Formula  Space group  Case  Method  Remark  Theoretical energy gap [eV]  experimental value
As1 I1 Sr2  -  (11-20) surface slab, ~9 Å thick, indexed on the ordered crystal's axes  HSEsol  -  1.7  -
Cu5 Ge1 Pt2  Pbam  (100)-oriented surface, 7.9 Å thick layer  HSEsol  -  0.0  -
UBC  Cmcm  -  PBEsol  -  0.0  -
CdHgZn3Te5  Cm  -  HSE06  -  1.4  -
β-cobalt pyroarsenate  -  (110)-oriented surface, 9.9 Å thick layer  HSE06  -  3.8  -
lead chloride  -  (001) surface slab, thickness t ≈ 9 Å  r²SCAN+rVV10  -  3.8  -
As2 Cr3 Fe3 Ge1  P-62m  -  PBEsol  -  0.0  -
indium oxide  C2/m  -  HSE06  -  2.0  In2O3 (Ia-3): band gap 2.8 eV (indirect)
Br2 Cl4 Rb2 Ti1  I4/mmm  -  HSE06  -  3.1  -
Pb4 Se4 Sn1 Te1  R-3m  (11-20)-oriented surface, 8.7 Å thick layer  PBEsol  -  0.8  bulk Pb4 Se4 Sn1 Te1 (alloy, Fm-3m): band gap 0.14 eV (300 K, handbook value)
ordered Cd0.8Zn0.2O  R3m  (11-20)-oriented surface, 5.2 Å thick layer  r2SCAN  -  1.1  Cd0.8Zn0.2O (alloy, Fm-3m): optical gap 2.52 eV (film, Optical gap)
Cl1 Cs3 F2  P-3m1  (10-10)-oriented surface, 11.4 Å thick layer  r2SCAN  -  4.7  -
As1 Br2 Sb1 Sr4  P2_1/m  -  TPSSh  -  1.6  -
Bi1 Ru3 Sb1 Ti2  Cm  -  HSE06  -  1.0  -
Ag1 Cl3 Co1  Cmc2_1  nanosheet, N = 2 layers  PBEsol+DMFT  not the ground state  3.4  -
Cu1 O1 S1 Sc1  P4/nmm  (100)-oriented surface, 12.6 Å thick layer  HSE06  -  2.3  -
Au1 Fe1 Zn1  P4/nmm  (100)-oriented surface, 11.8 Å thick layer  HSE06  -  0.0  -
Pd2NiTe2  Ibam  -  BEEF-vdW  -  0.0  -
Al2 Lu2 N1 Sc4  I4/mmm  -  HSE06  -  0.0  -
ordered Sn0.25Si0.25Ge0.5  Imm2  -  HSEsol  -  0.2  -
In2 Ir1  I4/mcm  -  HSEsol  -  0.0  -
Sr2 Zn3  Cmce  (110)-oriented surface, 5.0 Å thick layer  HSE06  -  0.0  -
Al4 Cu1 Ni5  P4/mmm  (110)-oriented surface, 8.1 Å thick layer  HSEsol  -  0.0  -
Ir2 Pd1 Sn4  R-3m  (10-11)-oriented surface, 3.6 Å thick layer  vdW-DF  -  0.0  -
LaNiAu2  Cmcm  (001) surface, 15.0 Å film  PBEsol  -  0.0  -
V1 Zn8  I4/mmm  -  MS-B86bl  -  0.0  -
Al3 Pt1 Ta1 Ti1  Amm2  -  HISS  -  0.0  -
La3YBi4  Cmmm  -  LAK  -  0.0  -
As1 Ga1 Ra1  P3m1  (11-20)-oriented surface, 8.7 Å thick layer  r2SCAN  -  0.3  -
Ga1 Hf6 Sb2  P-62m  -  PBEsol  -  0.0  -
Cu1 Pt1 W1  P4/nmm  (100)-oriented surface, 5.5 Å thick layer  vdW-DF  -  0.0  -
Ti2Pt2Pd  P4/mbm  (100) surface, 3.6 Å film  HSE06  -  0.0  -